DFT results

PdBr2 (C2/c) by PBE0@PBE → computed direct band gap 2.960 eV
HfTaN2 (Amm2), +2% uniaxial strain along [001] by r2SCAN → mean atomic volume 11.2 Å^3/atom
Ga2PAs (C2), on the lattice of In2PAs by PBE → mean NN distance 2.610 Å, mean distance d_avg of the 4 nearest atoms from the Ga site 2.630 Å
Nb5VN3 (Cm) by r2SCAN+rVV10 → computed energy gap 0.00 eV
AuInI4 (C2/m) by MACE-MPA-0+D3(BJ) (machine-learned potential) → ΔH_f -0.56 eV/atom
WSe2 (P42/mnm) by PBEsol → ΔH_f -0.10 eV/atom; vs measured: WSe2 (P63/mmc): formation enthalpy -185.3 kJ/mol, or -0.6402 eV/atom (298 K)
α-NiS (P6_3/mmc) by r2SCAN+rVV10 → mean atomic volume 13.0 Å^3/atom; vs measured: volume 13.60 Å³/atom (diffraction)
hexagonal GeSb4Te7 by HSE03 (remark: doubtful: the step to a band edge, which was taken from another method's bands, may not hold here) → computed direct band gap 0.274 eV